Computed values

Al$_5$Au$_4$Ga$_3$ (P$\bar{4}$2m), 42% unlike-species pairs, P$\bar{4}$2m ordering / MACE-MPA-0 (machine-learned potential) / mean atomic volume 19.0 Å^3/atom
PdSi$_2$ (I4/mcm) / PBEsol (remark: without LO-TO splitting) / ω$_{max}$(Γ) 391 1/cm
wolframite-type iron(II) tungstate, -1.6% uniaxial deformation along [001] / PET-OMat-S (machine-learned potential) / strain energy E$_s$ 1.633 meV/atom / uniaxial stress (tension positive) -2.767 GPa
STO (P6$_3$/mmc), +1% uniaxial deformation along [1$\bar{1}$00] / MACE-MPA-0+D3(BJ) (machine-learned potential) / mean atomic volume 12.4 Å^3/atom [lab value: unstrained SrTiO3 (Pm-3m): volume = 11.91 Å³/atom (diffraction)]
CO$_8$Si$_3$ (C2), -1.5% (001) biaxial strain / LDA / calculated minimum direct band gap 5.855 eV
Cd$_2$SeTe (R3m) / Stillinger-Weber (force field) (remark: without LO-TO splitting) / ω$_{max}$(Γ) 242 1/cm
Hf2SSe2Te, sheet, on the lattice of Pt2SSe2Te / PBE+D3(BJ) / mean nearest-neighbour (NN) spacing 2.669 Å / height difference Δz between the highest and lowest atoms 9.389 Å / mean distance between the hafnium site and the 6 closest atoms 2.699 Å
CMo$_3$NTa (Cm), biaxially strained by +2.25% in the (001) plane, cell otherwise fixed / r2SCAN / mean nearest-neighbour (NN) spacing 2.132 Å / shortest C nearest-neighbour distance 2.135 Å / longest C–neighbour distance in the first coordination sphere 2.194 Å
Al$_2$AsP (P3m1) / PBEsol / effective mass of electrons 0.36 m0
CuAu-I AlAs$_2$Ga / GFN1-xTB (tight binding) / mean atomic volume 22.8 Å^3/atom
C$_3$N$_3$Nb$_2$Zr$_4$ (P$\bar{3}$m1), +3.6% uniaxial deformation along [11$\bar{2}$0] / PBE / electronic DOS in a window of about ±0.4 eV centered on the Fermi energy 0.298 states/eV per atom
MgMnSc$_2$ (Pmm2), external pressure of 8 GPa / PBEsol / electronic DOS in a window of about ±0.2 eV centered on the Fermi energy 1.058 states/eV per atom / spin polarization ratio near the Fermi energy -30.16 % / max. atomic spin moment m$_s$ 2.464 Bohr magnetons
YInSiGeO7 (P1) / MACE-MPA-0 (machine-learned potential) / mean atomic volume 13.4 Å^3/atom
O$_4$SiSn (P$\bar{4}$m2) / GW (G0W0@PBE) / calculated minimum direct band gap 3.277 eV
Al$_2$Co (Cmcm) / PBEsol / longitudinal sound speed in the polycrystalline material 6.808 km s⁻¹ / speed of sound (shear waves, polycrystal) 3.501 km s⁻¹ / Debye temperature from elastic constants 501.0 K
GaInSeTe (Ima2), -0.75% (001) biaxial strain / PBE / mean atomic volume 29.0 Å^3/atom
Al2O3 (Pna21), -1.2% biaxial strain in the (010) plane / PBE / strain energy E$_s$ 3.301 meV/atom / average in-plane stress (tensile positive) -4.510 GPa
tungsten diselenide (P4$_2$/mnm) / PBEsol / ΔE$_f$ -0.10 eV per atom [lab value: WSe2 (P63/mmc): formation enthalpy = -190.2 kJ/mol (298.15 K, third-law evaluation of vapour pressures at 1173-1423 K, uncertainty 10 kJ/mol, Knudsen effusion)]
RuW$_3$ (Pm$\bar{3}$n) / PBEsol / density 17.78 g cm⁻³ / mean nearest-neighbour (NN) spacing 2.552 Å / lattice parameter a 4.959 Å / mean distance between the ruthenium site and the 12 closest atoms 2.772 Å
MgAu2P (Pnma), on the lattice of MgNi2P / PBEsol / electronic DOS in a window of about ±0.4 eV centered on the Fermi energy 0.280 states/eV per atom
AgCr$_2$CuSe$_4$ (Cm), +1% (001) biaxial strain / LDA / longest Se–neighbour distance in the first coordination sphere 2.639 Å / strain component in the direction normal to (001) -1.224 %
Cu$_2$NaO$_{12}$V$_6$ (P$\bar{3}$) / r2SCAN / max. atomic spin moment m$_s$ 1.640 Bohr magnetons
Pt (Im-3m) / GFN1-xTB (tight binding) / E − E$_{fcc}$ 7.41 meV/atom
potassium magnesium trifluoride fluoroperovskite, +0.5% (110) biaxial strain / PBE / static k value 7.0 [lab value: unstrained KMgF3 (Pm-3m): static permittivity = 5.39 (single crystal, infrared reflectivity at room temperature)]